Calculated properties

HSE06@PBE predicts that SnO (space group Pmn21) has a calculated min. direct gap of 2.555 eV. When SnO (P4/nmm) is measured, the smallest direct gap is 2.27 eV.

HSE06 gives I2OSr2 (space group Cmmm, No. 65) a calculated VBM–CBM gap of 3.46 eV.

PBE gives perovskite-type RbNbO3 (space group Amm2) a cell volume per atom of 14.6 A^3/atom. In the lab, it shows a volume of 13.63 Å³/atom (300 K, diffraction).

PBE+D3 gives Ca (space group Im-3m) a DOS within ~0.2 eV of E_F of 1.540 states/eV per atom, a Fermi-surface average of v_F of 3.698 10⁵ m/s, a second-order elastic constant C11 of 16.80 GPa, a second-order elastic constant C12 of 17.14 GPa and a second-order elastic constant C44 of 10.78 GPa.

PBEsol gives rutile O2Sn (space group P4_2/mnm, No. 136) (at a pressure of 12 GPa) a volumetric strain of -5.415 %.

CHGNet 0.3.0 (machine-learned potential) predicts that Mn3Co6Ga2Sn (space group P-3m1) (-1.2% uniaxial strain along [0001]) has an E_strain of 0.716 meV per atom and a tension-positive uniaxial stress of -1.628 GPa.

GW (G₀W₀@PBEsol) gives BaO3Ti (space group Amm2, No. 38) a calculated VBM–CBM gap of 4.08 eV. In the lab, BaO3Ti (P4mm) shows a band gap of 3.55 eV (polycrystal, optical band gap).

PBE gives phase III KNO3 (uniaxially strained by +1% along [1-100]) a cell length a of 5.559 Å, a c-axis length of 9.388 Å, a D_calc of 2.018 g cm⁻³, an average nearest-neighbor distance ⟨d_NN⟩ of 1.586 Å, a minimum first-shell distance around N of 1.270 Å and a longest N–neighbour distance in the first coordination sphere of 1.271 Å. In the lab, unstrained KNO3 (R3m) shows a = 5.433, c = 8.825 Å (123 K, diffraction). In the lab, unstrained KNO3 (saltpeter, Pnma) shows a density of 2.11 g/cm³ (283.8 K).

PBE predicts that MgZnTe2 (space group R3m) (at 1.5 GPa) has a calculated VBM–CBM gap of 1.54 eV.

PBEsol predicts that Li6S4Zn (space group P6_3mc, No. 186) has a bulk elastic modulus of 41 GPa.

PET-MAD-S 1.6+D3(BJ) (machine-learned potential) predicts that CaF2 (space group P4_2/mnm, No. 136) (+2.4% (001) biaxial strain) has an E_strain of 5.880 meV per atom and a mean in-plane stress (negative in compression) of 2.411 GPa.

PBEsol gives ilmenite-type MnO3Sn (remark: doubtful: the gap is so narrow that the bands may be crossed or inverted) a calculated VBM–CBM gap of 0.07 eV.

SevenNet-l3i5 (machine-learned potential) predicts that monoclinic NiP2 (space group C2/c) has a bulk elastic modulus of 125 GPa.

rev-vdW-DF2 gives 2H-Se2W (-1.5% (0001) biaxial strain) (remark: without LO-TO splitting) a highest Γ-point phonon frequency of 304 cm-1. Experimentally, unstrained Se2W (P63/mmc) has a highest zone-centre phonon of 310 cm⁻¹ (resonant Raman scattering).

r2SCAN predicts that C3NbTa2 (space group P-6m2, No. 187) (uniaxially strained by -3% along [0001]) (remark: doubtful: the k-mesh, or the interpolation on it, may be too coarse) has an E_strain of 23.35 meV per atom and a tension-positive uniaxial stress of -21.08 GPa.

GFN1-xTB (tight binding) gives MoS2Se2W (space group Pm, No. 6) (+3% (001) biaxial strain, out-of-plane dimension fixed) a conduction-band effective mass of 0.91 m₀.